Computed values

intermetallic Mn2Al13 (P-1, #2), (010) facet
functional: r²SCAN
surface energy: 1.06 J/m²

zinc-blende HgSe (F-43m)
functional: r2SCAN+rVV10
magnetic moment: 0.00 μB per atom

YBiO3 (R3c)
functional: HSE
calculated band gap: 4.47 eV
experimental value: YBiO3 (defective fluorite-type cubic, Fm-3m): smallest direct gap = 3.6 eV (film, spectroscopic ellipsometry and optical transmission)

Mg17Al12 (I-43m)
functional: r²SCAN
formation energy: -0.02 eV per atom
experimental value: formation enthalpy = -110 kJ/mol (α-Mn type)

CsCl-type TiOs, (310) facet
functional: r²SCAN
surface energy: 3.49 J/m²

Co2GaAl (Fm-3m)
functional: r2SCAN with spin-orbit coupling, self-consistent
self-consistent anisotropy constant K in r2SCAN: 0.19 MJ/m³
self-consistent anisotropy energy per magnetic atom in r2SCAN: 0.028 meV

Mg2Sc3CrS8 (R-3m), (01-12) surface
functional: r²SCAN
surface energy: 0.64 J/m²

LaNiAs2 (lanthanum nickel arsenide) (I-4m2, #119)
functional: r2SCAN+DMFT at 600 K with a fixed double counting, paramagnetic
paramagnet's gap by DMFT: 0.0 eV
mass enhancement by DMFT: 1.13
electronic heat capacity coefficient γ by DMFT, per formula unit: 4.0 mJ/(mol K²)
largest instantaneous local moment along one axis by DMFT: 0.99 μB
paramagnet's largest lasting local moment along one axis by DMFT: 0.05 μB

MgCdSi2P4 (I-4, #82), (102) facet
functional: r²SCAN
surface energy: 0.88 J/m²

Cs2Rb5O2Br3 (I4/mmm, #139)
functional: diffusion Monte Carlo on cohesion (with LDA's fixed nodes, against r2SCAN)
correction by diffusion Monte Carlo to the cohesive energy: 0.08 eV per atom

CsNaB10O14(OH)4 (Pc, #7)
functional: HSE
calculated band gap: 7.67 eV

TmTiGe (P4/nmm)
functional: r²SCAN
density: 7.90 g/cm³
energy above competing phases: -52 meV/atom
states at Fermi level: 0.39 per eV per atom

HfZn (Pm-3m), (110) surface
functional: r²SCAN
work function: 4.29 eV

Ag3V4O12 (silver vanadium oxide) (P1, #1)
functional: r2SCAN+U
calculated band gap: 0.10 eV

TiTa2C2 (C2/c), (131) surface
functional: r²SCAN
surface energy: 2.24 J/m²

intermetallic RbNi2In9 (P6/mmm, #191), (20-21) facet, nonmagnetic calculation
functional: r²SCAN
surface energy: 0.53 J/m²